Simulation summary

crystal, symmetry, case, method, remark, result, experiment
GaAlSb2, Cm, -, rSCAN, -, mean density of states in a window of roughly ±0.2 eV centred on EF 0.364 states/eV per atom; Fermi velocity averaged over the Fermi surface 9.725 10⁵ m/s, -
w-InN, -, -, GFN1-xTB (tight binding), -, C44 22.84 GPa; Poisson's ratio (Voigt–Reuss–Hill average) 0.335; empirical-model Hv 4.311 GPa; longitudinal wave velocity of the polycrystalline aggregate 4.325 km s⁻¹; S-wave velocity of the polycrystalline material 2.156 km s⁻¹; θD^el 277.9 K, "Vickers hardness = 11.2 GPa, Debye temperature = 660 K (wurtzite, calorimetric, calorimetry); InN (P63mc): C44 = 55 GPa (film, grazing-incidence inelastic x-ray scattering)"
MgCd2ZnS4, P3m1, -, DFT-LDA, -, calculated band gap Eg 1.27 eV, -
gahnite (ZnAl2O4), -, "biaxial ε∥ = -2.4%, (001) plane", r²SCAN, -, volume 9.2 Å³/atom, unstrained ZnAl2O4 (Fd-3m): volume = 9.46 Å³/atom (diffraction)
Mo1 O1 S1, P4/nmm, at the lattice parameters of ZrOS, r²SCAN, -, calculated band gap Eg 0.00 eV, -
In2Ga2P3As, R3m, -, PET-OMat-S (machine-learned potential), -, volume 24.4 Å³/atom, -
Pb1 Se1 Sn1 Te1, R3m, -, rVV10, -, ΔHf -0.43 eV per atom, -
Ni4GeSi3, P21, -1.5% biaxial strain in the (001) plane, GGA-PBEsol, -, mean density of states in a window of roughly ±0.4 eV centred on EF 0.276 states/eV per atom; strain energy 3.078 meV/atom; mean in-plane stress (negative in compression) -2.230 GPa, -
Co2 Fe2 Ni7 Pt1, Pmm2, "+4.5% (001) biaxial strain, out-of-plane dimension fixed", GGA-PBE, -, mean density of states in a window of roughly ±0.4 eV centred on EF 1.127 states/eV per atom; near-EF spin polarization -62.86 %; maximum spin magnetic moment on a single atom 2.918 μ_B; strain energy 53.41 meV/atom; mean in-plane stress (negative in compression) 15.02 GPa, -
Se3 W1, P4/nmm, -, GGA-PBE, -, volumetric mass density 4.595 g/cm³; average nearest-neighbor distance ⟨dNN⟩ 2.359 Å; lattice parameter a 6.702 Å; lattice parameter c 6.770 Å; average distance from the Se site to its first coordination shell 2.415 Å, -
chalcopyrite AgAlTe2, -, -, HSE, -, calculated Eg^dir 1.994 eV, band gap = 2.35 eV
CaMgOS, R3m, -, GGA-PBE, -, ΔHf -2.21 eV per atom, -
Al2 La1 O12 Y5, Cm, strained +2.25% in shear between [001] and [010], HSE06@PBE, -, calculated band gap Eg 6.09 eV, -
Ag1 Au2 Sn1, F-43m, -, PET-MAD-S 1.6 (machine-learned potential), -, volume 19.2 Å³/atom, -
O8 Ru3 Ti1, Immm, "biaxial ε∥ = +1.6%, (001) plane", PET-OMat-S (machine-learned potential), -, volume 11.0 Å³/atom, -
Co2Ni, P-3m1, -, r²SCAN, -, lattice parameter a 2.464 Å; lattice parameter c 6.062 Å; volumetric mass density 9.202 g/cm³; average nearest-neighbor distance ⟨dNN⟩ 2.452 Å, -
cubic WO3, -, -, GGA-PBE, -, Voigt–Reuss–Hill shear modulus 125.9 GPa; Young's modulus (Voigt–Reuss–Hill average) 319.8 GPa; C11 608.9 GPa; C12 43.80 GPa; C44 68.12 GPa, -
O6 Pb1 Sr1 Ti2, I4mm, uniaxial strain ε = -1.5% along [001], MACE-MPA-0 (machine-learned potential), -, volume 12.6 Å³/atom, -
Hf1 O9 Pb3 Ti2, Cmmm, pressure: 4 GPa, DFT-LDA, -, electron effective mass 0.67 m0, -
Au2 Ni1 Pt1, P2/m, -, GGA-PBEsol, -, maximum spin magnetic moment on a single atom 0.181 μ_B, -
RbKCo2F8, Pmmn, -, r²SCAN, -, "calculated band gap on the k-point mesh, which may exceed the true gap (0 if below 0.1 eV) 1.34 eV", -
Mg2 O6 Si1 Sn1, R3, -, MACE-MPA-0 (machine-learned potential), -, volume 10.4 Å³/atom, -
ZrGe3Si2N8, C2, -, GGA-PBEsol, -, lattice parameter a 9.665 Å; unit-cell edge length b 6.687 Å; lattice parameter c 6.606 Å; volumetric mass density 5.050 g/cm³; average nearest-neighbor distance ⟨dNN⟩ 1.782 Å; lattice parameter β (conventional cell) 132.7 °, -
O3 Sb1 Tl1, R-3, -, MS2, -, hole effective mass (harmonic mean over directions) 2.346 m0, -
P2 Sc3, P4/m, -, GGA-PBE, -, volume 19.2 Å³/atom, -
ZrNb5CN5, P3m1, at 8 GPa, r²SCAN, -, lattice parameter a 3.127 Å; lattice parameter c 15.27 Å; volumetric mass density 8.189 g/cm³; average nearest-neighbor distance ⟨dNN⟩ 2.191 Å; mean distance between the zirconium site and the 6 closest atoms 2.239 Å, -
S4 V1 W1, P-6m2, "biaxial ε∥ = -3%, (0001) plane", LDA (VWN), -, magnetization M 0.00 μB per atom, -
Ag1 Bi1 S2, R-3m, uniaxial strain ε = +3.6% along [11-20], WC, -, strain energy 5.657 meV/atom; stress along the uniaxial loading direction (positive for tension) 2.373 GPa, -
In2SeS, P3m1, at 3 GPa, HSE06@PBE, -, calculated band gap Eg 1.31 eV, -
O16 Sr1 Ta4 V2, Amm2, -, r²SCAN, -, maximum spin magnetic moment on a single atom 0.000 μ_B, -
Pb2ZrTiO6, Pmm2, -0.75% biaxial strain in the (001) plane, GGA-PBE, -, calculated band gap Eg 2.36 eV, -
O4 Ta1 Y1, Cmmm, -, GGA-PBEsol, doubtful, electron effective mass 0.85 m0, -